Calculated properties

compound, symmetry, system, theory, mean atomic volume [A^3/atom], observed
Zr7Pb3C4H4, P-3m1, -, PBEsol, 14.8, -
FeAlO3, R-3, -, r²SCAN+U, 9.4, "FeAlO3 (Pna21): volume 9.85 Å³/atom (298 K, diffraction)"
Rh2TiTe7, Pmmn, -, r²SCAN+D4, 26.4, -
TaNiPd4Au4, Cmmm, -, PBEsol, 15.3, -
Ta2Nb2Ge2C3, P-3m1, -, r2SCAN, 13.3, -
SrMgMo6S8, P1, -, r²SCAN+rVV10, 18.9, -
Ba2CaCrO6, Fm-3m, -, r²SCAN+U, 13.8, -
TaCoGe, F-43m, -, r2SCAN, 15.1, -
ordered Mg0.8Zn0.2O, Cmcm, -, HSE06, 9.4, -
Pd5GeTe2, I4/mmm, -, r2SCAN, 19.0, -
ordered HgSe0.25S0.75, P-43m, -, HSE06, 26.8, -
Sm(HCO2)3, R3m, -, r²SCAN+rVV10, 9.7, "volume 9.81 Å³/atom (293 K, diffraction)"
GaGe31, I-43m, no spin, r2SCAN, 22.9, -
WAs2S2, Pc, -, r²SCAN+rVV10, 20.9, -
CsZr12Ge12Sb8Te4, Cmmm, -, r²SCAN+rVV10, 23.4, -
MoN, Pnma, -, r2SCAN, 10.1, MoN (P63mc): volume 10.01 Å³/atom (diffraction)
ZnIr2S4, Pnma, -, r2SCAN, 17.2, -
V2W10N13, Pmm2, -, r2SCAN, 11.0, -
PtTe4, P4/nbm, -, r²SCAN+D4, 27.9, -
Zr4Fe7Si, P-3m1, -, r2SCAN, 14.9, -
CsNdIr4Si4, P4mm, -, r2SCAN, 20.9, -
BiTa6O10(AsO4)5, P1, -, r²SCAN+rVV10, 12.3, -
NaHf12Ru10Bi4, P4/mmm, -, r2SCAN, 20.1, -
La2O2Te, I4/mmm, -, HSEsol, 21.6, volume 22.26 Å³/atom (diffraction)
Li3YPt2In2, P-4m2, -, PBEsol, 17.5, -
LiNiVO4, Imma, -, r2SCAN, 9.7, -
ZrBe2, P6/mmm, -, r2SCAN, 13.7, -
Ti4TaC5, I4/m, -, r2SCAN, 10.3, -
Mo7Sb8S14, P3, -, r²SCAN+rVV10, 24.4, -
Sc3O4F, C2/m, -, r2SCAN, 13.4, -
VMo2Si6, Immm, -, OFR2, 13.1, -
Hf4AlBi2N2, P63/mmc, -, r²SCAN+rVV10, 18.6, -